DFT results

Calculations on CuKS (R32, #155) with r2SCAN+rVV10 yield a formation enthalpy of -0.81 eV/atom. Calculations on elpasolite LuKRb₂F₆ (Fm3̄m, #225) with DFT-r2SCAN yield a formation enthalpy of -3.54 eV/atom. Calculations on MoCl2F (C2/m) with r2SCAN+rVV10 yield a formation enthalpy of -1.66 eV/atom. With DFT-r2SCAN, we obtain for Sn₅Mn₆TiGe (P6mm, #183) a formation enthalpy of -0.06 eV/atom. Calculations on Tl5Nb2S4Br9 (Immm) with r2SCAN+rVV10 yield a formation enthalpy of -0.98 eV/atom. With r2SCAN+rVV10, we obtain for AgLiRb₂Cl₆ (I4/mmm, #139) a formation enthalpy of -1.55 eV/atom. With DFT-PBE, we obtain for Ni2Si (Pnma) a formation enthalpy of -0.55 eV/atom. When it is measured, the formation enthalpy is -141 kJ/mol (thermochemical value of Oelsen and Samson-Himmelstjerna). With DFT-r2SCAN, we obtain for Cs₂PoO₃ (P321, #150) a formation enthalpy of -1.42 eV/atom. Calculations on Ni₂Cr₇Sb₈ (Cm, #8) with DFT-r2SCAN yield a formation enthalpy of -0.08 eV/atom. With DFT-r2SCAN, we obtain for TlSc₃B (Pm3̄m, #221) a formation enthalpy of -0.44 eV/atom. With DFT-PBEsol, we obtain for GaCrMn₂ (Fm3̄m, #225) a formation enthalpy of -0.04 eV/atom. With DFT-r2SCAN, we obtain for VNbTi (Fmm2, #42) a formation enthalpy of 0.06 eV/atom.